Compound, Symmetry, Case, expt., Theory, Remark, Result
SnSi₇C₈, #25, "Ge dopant on a Si site (site 5 of 5), 3.57% Ge doping", -, HISS+SOC, -, calculated widest gap near the Fermi level 2.293 eV; calculated gap between filled and empty levels 2.293 eV
CuBSSe, I212121, -, -, HSE06, -, calculated widest gap near the Fermi level 2.585 eV; calculated gap between filled and empty levels 2.585 eV
Cd₅S₂Se₃, #8, -, -, HSE06, -, calculated widest gap near the Fermi level 1.527 eV; calculated gap between filled and empty levels 1.527 eV
double perovskite MgLa₂TiO₆, -, -, -, HSE06, -, calculated widest gap near the Fermi level 5.008 eV; calculated gap between filled and empty levels 5.008 eV
In4Al2P3As3, P3m1, "Si substituting for Al (site 1 of 2), 1 in 8", -, HSE06, doubtful, calculated widest gap near the Fermi level 0.514 eV; net spin moment of the cell 0.000 μB; largest spin moment on one atom 0.000 μB
chalcopyrite cadmium silicon arsenide, -, "Hg dopant on a Cd site, 1 out of 10", "undoped CdSiAs2 (chalcopyrite, I-42d): band gap = 1.55 eV (298 K, direct)", r2SCANh, -, calculated widest gap near the Fermi level 1.448 eV; calculated gap between filled and empty levels 1.448 eV
Ba₃W₂O₉, #167, "Gd dopant on a Ba site, 1 out of 6", -, PBEsol, -, calculated widest gap near the Fermi level 3.035 eV; calculated gap between filled and empty levels 0.169 eV
SnGeSSe, #6, "Bi dopant on a Ge site (next to 2 S and 1 Se), 12.5% Bi doping", -, r2SCAN+rVV10, -, calculated widest gap near the Fermi level 0.773 eV; calculated gap between filled and empty levels 0.000 eV
scandium aluminate perovskite, #62, -, -, evGW@r2SCAN, -, calculated widest gap near the Fermi level 8.221 eV; calculated gap between filled and empty levels 8.221 eV
Po₂Bi₂Se, #166, "neutral Bi vacancy defect, periodic cell with 35 atoms", -, rVV10, "doubtful: the moment doesn't fit the electron count, so bands are partly filled on this k-mesh", calculated widest gap near the Fermi level 0.283 eV; calculated gap between filled and empty levels 0.000 eV
Sr₂ZnO₂I₂, #12, "S dopant on an I site, 1 out of 12", -, HSE06, -, calculated widest gap near the Fermi level 2.957 eV; calculated gap between filled and empty levels 1.284 eV; net spin moment of the cell 1 μB; largest spin moment on one atom 0.617 μB
Cd₆S₂Se₃Te, #157, "neutral S-on-Se antisite, periodic cell with 36 atoms", -, HSE06, -, calculated widest gap near the Fermi level 1.821 eV; calculated gap between filled and empty levels 1.821 eV
15R-SiC, R3m, "Nb substituting for Si (site 2 of 5), 1 in 20", "undoped SiC (15R, R3m): band gap = 3.0 eV (indirect)", PBEsol, "doubtful: the moment doesn't fit the electron count, so bands are partly filled on this k-mesh", calculated widest gap near the Fermi level 1.760 eV; calculated gap between filled and empty levels 0.000 eV
Rb₂TeCl₆ (rubidium hexachlorotellurate), #87, "Sb dopant on a Te site, 1 out of 4", "undoped Rb2TeCl6 (Fm-3m): optical gap = 2.38 eV (300 K, diffuse reflectance)", DD-RSH-CAM, doubtful, calculated widest gap near the Fermi level 2.179 eV
YSc₂N₃, #59, "C dopant on a N site (next to 4 Sc and 2 Y), 2.78% C doping", -, DD-r2SCANH, "doubtful: the run may have ended in a false, metastable or unconverged electronic or spin state", calculated widest gap near the Fermi level 0.544 eV; calculated gap between filled and empty levels 0.000 eV; net spin moment of the cell 0.500 μB; largest spin moment on one atom 0.132 μB
Ru₂Ge₃, #116, -, "band gap = 0.34 eV (high-temperature, thermal gap)", HSE06, -, calculated widest gap near the Fermi level 0.776 eV; calculated gap between filled and empty levels 0.776 eV
Sn₂NiF₆, -, "Ga dopant on a Ni site in a sheet, 1 out of 4", -, PBEsol, doubtful, calculated widest gap near the Fermi level 1.295 eV
MgZrIrAl, #216, -, -, HSE06, -, calculated widest gap near the Fermi level 1.437 eV; calculated gap between filled and empty levels 1.437 eV
Ba₃Ti₂PbO₉, #164, "neutral Pb-on-Ti antisite, periodic cell with 30 atoms", -, HSE06, -, calculated widest gap near the Fermi level 3.091 eV; calculated gap between filled and empty levels 3.091 eV
BeGaAlSe₄, #82, -, -, LMBJ, -, calculated widest gap near the Fermi level 2.744 eV; calculated gap between filled and empty levels 2.744 eV
MgCd3S3Se, P3m1, "neutral Cd vacancy (site 3 of 3), 32-atom cell", -, HSE06, "doubtful: the moment doesn't fit the electron count, so bands are partly filled on this k-mesh", calculated widest gap near the Fermi level 1.653 eV; calculated gap between filled and empty levels 0.000 eV; net spin moment of the cell 1 μB; largest spin moment on one atom 0.217 μB
Ga₂Al₃P₅, #119, "neutral Ga-on-Al antisite (site 2 of 2), periodic cell with 50 atoms", -, r2SCAN+D4, -, calculated widest gap near the Fermi level 1.891 eV; calculated gap between filled and empty levels 1.891 eV
Rb2GeF6, P63mc, "neutral F vacancy (5-fold site), 36-atom cell", -, PBEsol, -, calculated widest gap near the Fermi level 3.278 eV; calculated gap between filled and empty levels 0.533 eV
FrRbCu₂Te₂, #8, "Ag dopant on a Cu site (site 1 of 2), 1 out of 12", -, DD-r2SCANH, -, calculated widest gap near the Fermi level 1.777 eV; calculated gap between filled and empty levels 1.777 eV